Computed values

an estimate of Eu²⁺'s light (r²SCAN+U ΔSCF and a learned potential's force constants) gives MgSrSi2O6 (C2/c, no. 15) a predicted Stokes shift ΔS for Eu²⁺ of 0.34 eV and a predicted full width at half maximum of Eu²⁺ emission at 300 K of 243 meV.